Calculated properties

| crystal | space group | case | method | remark | result | observed |
|---|---|---|---|---|---|---|
| Ta3Ru | Pm-3n | - | OFR2 | - | DOS within ~0.2 eV of EF 0.603 states/eV per atom | - |
| V2CGe | P6_3/mmc | at 6 GPa | MS-B86bl | - | DOS within ~0.2 eV of EF 0.559 states/eV per atom | - |
| Hf2NiAu | P4mm | on the lattice of Ti2NiAu | PBEsol | - | DOS within ~0.2 eV of EF 0.517 states/eV per atom; average vF 4.427 10⁵ m/s; unscreened plasma energy averaged over polarisation directions 4.587 eV; basal-plane Drude plasma energy ħω_p 4.724 eV; ωp ∥ c 4.299 eV; direction-averaged ρλ 12.10 10⁻¹⁶ Ω m² | - |
| CsNaHgF6 | P3m1 | - | PBEsol | doubtful: the average over energy may be far from the value at the Fermi level itself, and can even change the other way | DOS within ~0.2 eV of EF 0.898 states/eV per atom | - |
| CoInSi | P2_1/m | +3% biaxial strain in the (010) plane | WC+SOC | - | DOS within ~0.2 eV of EF 0.543 states/eV per atom | - |
| Hf2TaVC4 | Cmmm | - | r²SCAN | - | DOS within ~0.2 eV of EF 0.398 states/eV per atom | - |
| GaTe | R-3m | on the lattice of GaSe | LDA | - | DOS within ~0.2 eV of EF 0.032 states/eV per atom | - |
| Sr2RuGa | R3m | - | r²SCAN | - | DOS within ~0.2 eV of EF 0.774 states/eV per atom; average vF 3.961 10⁵ m/s | - |
| ZrSnS2Te2 | P3m1 | +1.5% uniaxial strain along [11-20], other dimensions held | rVV10 | - | DOS within ~0.2 eV of EF 0.277 states/eV per atom; energy relative to the unstrained structure 1.592 meV atom⁻¹; uniaxial stress (tension positive) 1.114 GPa | - |
| NbMoCN | R3m | at 5 GPa | PBEsol | - | DOS within ~0.2 eV of EF 0.398 states/eV per atom; average vF 5.241 10⁵ m/s | - |
| Pd2Cd5Au | Cmmm | - | HSE06 | - | DOS within ~0.2 eV of EF 0.280 states/eV per atom | - |
| V2Al | Cmcm | - | r2SCAN-L | - | DOS within ~0.2 eV of EF 0.870 states/eV per atom | - |
| VSnPtSe6 | Cm | - | HSE06+D3(BJ) | - | DOS within ~0.2 eV of EF 0.289 states/eV per atom; DOS spin polarization near EF 21.84 %; maximum site-projected spin moment 1.877 μ_B | - |
| ScRh2NiB | P4/mmm | - | TPSS | - | DOS within ~0.2 eV of EF 0.060 states/eV per atom | - |
| CaZr2Ni2 | I4/mmm | on the lattice of CaZr2Ir2 | r²SCAN | - | DOS within ~0.2 eV of EF 0.703 states/eV per atom | - |
| MoAs2 | C2/m | +0.8% biaxial strain in the (001) plane | LDA | - | DOS within ~0.2 eV of EF 0.392 states/eV per atom | - |
| ordered AuGaPSb0.5As0.5 | P2 | - | N12 | - | DOS within ~0.2 eV of EF 0.324 states/eV per atom | - |
| PdCoO2 delafossite | - | at 7.5 GPa | PBEsol | - | DOS within ~0.2 eV of EF 0.144 states/eV per atom; unscreened plasma energy averaged over polarisation directions 3.726 eV; basal-plane Drude plasma energy ħω_p 4.558 eV; direction-averaged ρλ 22.17 10⁻¹⁶ Ω m²; ρλ figure of merit for basal-plane transport 14.81 10⁻¹⁶ Ω m²; average vF 5.476 10⁵ m/s | PdCoO2 (R-3m) at ambient pressure: plasma energy 4.09 eV (single crystal, in the basal plane, Drude fit to the optical conductivity), plasma energy 4.13 eV (in the basal plane, Drude-Lorentz fit to infrared conductivity) |
| W2N | R-3m | at 8 GPa | SCAN+rVV10 | - | DOS within ~0.2 eV of EF 0.529 states/eV per atom; average vF 4.155 10⁵ m/s | - |
| RuRh3 | Pmmm | - | r²SCAN | - | DOS within ~0.2 eV of EF 1.081 states/eV per atom; average vF 4.749 10⁵ m/s; unscreened plasma energy averaged over polarisation directions 8.407 eV; direction-averaged ρλ 4.321 10⁻¹⁶ Ω m² | - |
| CoNi5 | Cmmm | - | vdW-DF-cx | - | DOS within ~0.2 eV of EF 1.393 states/eV per atom; DOS spin polarization near EF -77.38 %; maximum site-projected spin moment 1.654 μ_B | - |
| RuNiCuAl2 | I4mm | +2.4% uniaxial strain along [110], other dimensions held | PBEsol | - | DOS within ~0.2 eV of EF 0.458 states/eV per atom; unscreened plasma energy averaged over polarisation directions 5.072 eV; direction-averaged ρλ 10.45 10⁻¹⁶ Ω m²; energy relative to the unstrained structure 6.983 meV atom⁻¹; uniaxial stress (tension positive) 7.306 GPa | - |
| VMoIrCu | Pmmm | - | WC | - | DOS within ~0.2 eV of EF 0.684 states/eV per atom; average vF 4.193 10⁵ m/s | - |
| Sr2Au3Ga | Pmm2 | - | HSE06 | - | DOS within ~0.2 eV of EF 0.417 states/eV per atom; Voigt–Reuss–Hill shear modulus 15.05 GPa; E_VRH 40.75 GPa; Poisson's ratio from the Hill-averaged bulk and shear moduli 0.354; polycrystalline longitudinal elastic wave velocity vl 2.719 km/s; transverse elastic wave velocity in the polycrystal 1.294 km/s | - |
| PtAgCuAl3 | Pmm2 | - | vdW-DF-cx | - | DOS within ~0.2 eV of EF 0.387 states/eV per atom | - |
| WC-type ZrTe | - | - | SCAN | - | DOS within ~0.2 eV of EF 0.145 states/eV per atom | - |
| Ni5Pb | Cmmm | - | HSE06 | doubtful: it relaxed to a cell whose proportions differ from the given one's by over 8% | DOS within ~0.2 eV of EF 0.282 states/eV per atom; DOS spin polarization near EF -14.02 %; maximum site-projected spin moment 0.972 μ_B | - |
| Zr4C3N | Cmmm | - | HSE06 | - | DOS within ~0.2 eV of EF 0.146 states/eV per atom | - |
| PtAuIn2 | P-3m1 | - | PBEsol | - | DOS within ~0.2 eV of EF 0.374 states/eV per atom; average vF 9.879 10⁵ m/s; Voigt–Reuss–Hill shear modulus 23.59 GPa; E_VRH 65.99 GPa; second-order elastic constant C11 119.4 GPa; second-order elastic constant C12 103.9 GPa | - |
| Dy2CuAu | Fm-3m | - | PBEsol | - | DOS within ~0.2 eV of EF 4.841 states/eV per atom; average vF 0.753 10⁵ m/s; DOS spin polarization near EF -88.44 %; maximum site-projected spin moment 4.669 μ_B | - |
| MoAu2Cu | P4/mmm | - | HSE06 | - | DOS within ~0.2 eV of EF 0.386 states/eV per atom | - |
| Ti3ZnC | Pm-3m | - | rSCAN | - | DOS within ~0.2 eV of EF 0.594 states/eV per atom | - |